HSE06 run on HfO2 [Pca21] finished: volume = 11.1 Å³ per atom [observed: HfO2 (P21/c): volume = 11.53 Å³/atom (diffraction)]